crystal	symmetry	case	functional	remark	result	experiment
Cs2Hg2Br2I3Cl	Pm, no. 6	+1.6% uniaxial strain along [001], other dimensions held	GLLB-SC	-	calculated VBM–CBM gap 3.6 eV	-
CuFeBr2I2	P1, no. 1	+2% biaxial strain in the (001) plane, other dimensions held	r²SCAN+rVV10	-	net magnetization 0.0 μB/atom	-
Au2NiSn	P4/mmm, no. 123	-	HSE12s	-	mean density of states in a window of roughly ±0.2 eV centred on EF 0.386 states/eV per atom	-
Li2InGaSe2Te2	P1, no. 1	-	revPBE0	-	calculated smallest direct gap 1.910 eV	-
VNb2S3Se3	P3m1, no. 156	-	rev-vdW-DF2	-	net magnetization 0.1 μB/atom	-
Ti2Sn	P63/mmc, no. 194	+2.4% shear strain between [1-100] and [0001]	DFT-r2SCAN	-	E_strained − E_unstrained 1.869 meV per atom; stress in shear 1.366 GPa	-
Li8Cu	I4/mmm, no. 139	-1% biaxial strain in the (100) plane	DFT-r2SCAN	doubtful	mean atomic volume 18 Å3/atom	-
MgB4 (magnesium tetraboride)	Pnma, no. 62	-	MS-PBEl	-	mean atomic volume 9 Å3/atom	volume 9.04 Å³/atom (diffraction)
ScAgNiGa	P-3m1, no. 164	-	DFT-PBEsol	-	formation energy per atom -0.4 eV per atom	-
NbMnGaC	P-6m2	-	TM	-	net magnetization 0.3 μB/atom	-
HfNbPtS6	P3m1, no. 156	+2% uniaxial strain along [11-20], other dimensions held	HSE06+D3(BJ)	-	calculated VBM–CBM gap 0.0 eV	-
Cd3MnS3Se	Amm2, no. 38	-	DFT-PBEsol	-	density 4.791 g cm⁻³; average nearest-neighbor distance ⟨dNN⟩ 2.480 Å; a-axis lattice constant 4.120 Å; b-axis lattice constant 8.223 Å; lattice constant c 11.61 Å; mean Mn-site bond distance (CN = 4) 2.426 Å	-
YCr2Si2	I4/mmm, no. 139	-	TM	-	net magnetization 0.0 μB/atom	-
YGaN2	R-3m, no. 166	-	DFT-PBEsol	without LO-TO splitting	highest phonon wavenumber at q = 0 (without LO–TO splitting) 585 1/cm	-
Ba3SiSe	Imma, no. 74	-	SG4	-	ΘD (elastic) 137.6 K	-
AgMnS2	R3m, no. 160	-	SevenNet-l3i5 (machine-learned potential)	-	formation energy per atom -0.3 eV per atom	-
C18H12Br4	P-1	at 6 GPa	DSH	doubtful: the k-mesh, or the interpolation on it, may be too coarse	calculated smallest direct gap 2.035 eV	-
Co3PtNi2	P2/m	+2.25% uniaxial strain along [010]	DFT-HSE06	-	calculated VBM–CBM gap 0.0 eV	-
Nb2Sn3S10	C2/m, no. 12	-	rVV10	-	mean atomic volume 23 Å3/atom	-
Au5Cu4Ge2Sb	P3m1, no. 156	-	DFT-r2SCAN	-	calculated VBM–CBM gap 0.0 eV	-
BaZrPbO5	C2/c, no. 15	+1% biaxial strain in the (100) plane	DFT-HSE06	-	calculated smallest direct gap 2.668 eV; E_strained − E_unstrained 1.956 meV per atom; average in-plane normal stress (+ tensile, − compressive) 2.096 GPa	-
Ca2SOCl2	C2, no. 5	-	rSCAN	-	conduction-band effective mass 0.76 m0	-
SnGeSc4Se8	R3m, no. 160	-	PBEsol0	-	calculated VBM–CBM gap 2.1 eV	-
BaLa2MgS5	I4/mcm	-1% uniaxial strain along [110]	DFT-PBEsol	-	mean atomic volume 24 Å3/atom	-